FeWCl5 (C2/c): calculated and measured properties

Volume
- lab: 22.21 Å³/atom (298 K, diffraction)
- calculated, r²SCAN+U+rVV10: 23.25 Å³/atom